RbK3Zn2As2H2 (space group Pm), -3.6% uniaxial strain along [001]; LDA; energy relative to the unstrained structure 2.238 meV atom⁻¹; uniaxial stress (tension positive) -0.807 GPa
Al1 Bi1 In1 Sb1 (space group Pmm2, orthorhombic), -2.4% biaxial strain in the (010) plane; LDA (remark: without LO-TO splitting); highest phonon wavenumber at q = 0 (without LO–TO splitting) 308 cm-1
TiMo2 (space group Cmcm); r²SCAN; density 8.461 g cm⁻³; average distance from each atom to its closest neighbor 2.655 Å; a-axis lattice constant 3.134 Å; b lattice parameter 13.31 Å; c-axis lattice parameter 4.512 Å; average Ti-site bond length (14 nearest neighbors) 2.919 Å
alpha-V2O5 (space group Pmmn, orthorhombic), +3% biaxial strain in the (100) plane; r2SCANh; calculated band gap 3.3 eV; vs experiment: unstrained V2O5 (orthorhombic layered (Pmmn)): optical gap = 2.3 eV (single crystal, 300 K, transmission EELS)